rhombohedral Ba2GaRh (R3m)
functional: r2SCAN+rVV10
calculated band gap: 0.00 eV

NaLiCaBr4 (Pnma)
functional: an estimate of Ce³⁺'s light (PBEsol ΔSCF and a learned potential's force constants)
estimated Stokes shift of Ce³⁺: 0.16 eV
estimated width of each of Ce³⁺'s two emission bands at 300 K: 153 meV

3R-CrCuO2
functional: r²SCAN
magnetic moment: 0.00 μB per atom

rhombohedral Au4BaK2(0001) surface (R-3m)
functional: r²SCAN
surface energy: 0.07 J/m²

trigonal La2PRbS2(0001) surface (P-3m1)
functional: band alignment in G0W0 (on r2SCAN's bands)
remark: about 2.6 eV more on a face of like energy
ionisation energy by G0W0: 2.11 eV
electron affinity by G0W0 at the most stable face: 0.14 eV

hexagonal ordered Ba0.5Sr0.5As (P-62m)
functional: r²SCAN
magnetic moment: 0.00 μB per atom

Sr2Al(PO4)(OH)4 (I-4)
functional: HSE06 with spin-orbit coupling where it matters, at 300 K
density-of-states mass of the electrons in HSE06: 0.46 mₑ

hexagonal ordered Ga0.25Al0.75N (P6_3mc)
functional: HSE06
calculated band gap: 4.94 eV
experimental value: Ga0.25Al0.75N (alloy, wurtzite, P63mc): band gap = 5.25 eV (film, 300 K, deep-UV photoluminescence)